Simulation summary

N2TiW (No. 187), at 4 GPa / DFT-PBEsol / volume 10 Å³ per atom
CoInSn2 (P-6m2) / DFT-r2SCAN / volume 22 Å³ per atom
C2HfNb (No. 123), +1.6% biaxial strain in the (100) plane / PET-MAD-S 1.6 (machine-learned potential) / lowest optical phonon at the zone centre (negative if imaginary) 153.1 cm⁻¹
CSe2Ti2 (No. 139), on the lattice of Ti2CS2 / r2SCAN+rVV10 / mean distance to the nearest neighbour 2.265 Å / mean distance from the Se site to its 4 nearest neighbours 2.625 Å
La2Pt3Pd3 (P-4m2) / DFT (LDA) / energy of formation -0.8 eV per atom
AlBN2 (No. 44), +0.8% uniaxial strain along [010] / PBE+D3(BJ) / volume 10 Å³ per atom
Lu2MgSe4 (No. 227) / DFT-PBE / density 5.986 g/cm³ / mean distance to the nearest neighbour 2.668 Å / lattice constant a 11.53 Å / mean distance from the Lu site to its 6 nearest neighbours 2.818 Å [experiment: a = 11.43 Å (powder, experimental value quoted from ICSD)]
LaLuO3 (No. 156) / HSE06@PBE / computed band gap 6.1 eV [experiment: LaLuO3 (Pnma): optical gap = 5.6 eV (at an unstated temperature, on a single crystal)]
AlO3Y (No. 167), +2.25% biaxial strain in the (0001) plane, other dimensions held / DFT-r2SCAN / energy relative to the unstrained cell 16.67 meV/atom / mean in-plane stress, positive in tension 11.66 GPa
Mo2Se7TeW2 (No. 6) / r2SCAN+D3(BJ) / lattice constant a 5.762 Å / lattice constant b 3.331 Å / lattice constant c 13.22 Å / density 8.112 g/cm³ / mean distance to the nearest neighbour 2.542 Å / β of the conventional cell 90.02 °
SnSi3C2Ge2 (Cm) / PET-OMat-S (machine-learned potential) / volume 17 Å³ per atom
BN2Sb (No. 59), at 4.5 GPa / DFT (LDA) / density of states within about 0.2 eV of the Fermi level 0.293 states/eV per atom